AuGdMg2 (I4/mmm, tetragonal) / r2SCAN meta-GGA / formation energy from the elements: -0.31 eV/atom
AgH4NSe4W (I-4, tetragonal), in the AgH4WNS4 lattice / rev-vdW-DF2 / hole conductivity effective mass (directional harmonic mean): 0.746 m_0 / median photon energy hν for optical transitions: 3.050 eV
W4S3Se5 (Pm) / GFN1-xTB (tight binding) (remark: doubtful: it relaxed to a cell whose proportions differ from the given one's by over 8%) / V/N: 18.0 Å3/atom
Ba2CdSrTe4 (Imma, orthorhombic), Imma configuration, 46% heteroatomic pairs / PET-OMat-S (machine-learned potential) / formation energy from the elements: -1.34 eV/atom
S7Si2Y2 (C2/m, monoclinic) / r2SCAN meta-GGA / computed minimum direct band gap: 2.342 eV
Ge2Si7Sn3 (P3m1, trigonal), (11-20) biaxial strain, ε = +1% / r2SCAN meta-GGA / perpendicular strain ε_⊥ along the (11-20) normal: -0.461 %
Rh2Ni3 (Immm) / DFT (PBEsol) / largest Ni–ligand distance in the first coordination shell: 2.601 Å
C4Cl3CoO4Si (R3), -0.75% uniaxial strain along [11-20] / r²SCAN+D3(BJ) / V/N: 18.8 Å3/atom
C6H10Cl4N4Pd (P-1), at 1.5 GPa / HSE06+D3 / V/N: 11.6 Å3/atom
Te (Pm-3m), at 1.5 GPa / HSE06 hybrid DFT / V/N: 30.7 Å3/atom [measured: Te (P3121) at ambient pressure: volume = 34.00 Å³/atom (diffraction)]
Al3Ga3N5Sb (Pmm2, orthorhombic) / r2SCAN meta-GGA / average DOS within approximately ±0.4 eV of the Fermi level: 0.097 states/eV per atom
HfPt2Se6 (C2/m) / OFR2 / m_e*: 0.62 m_0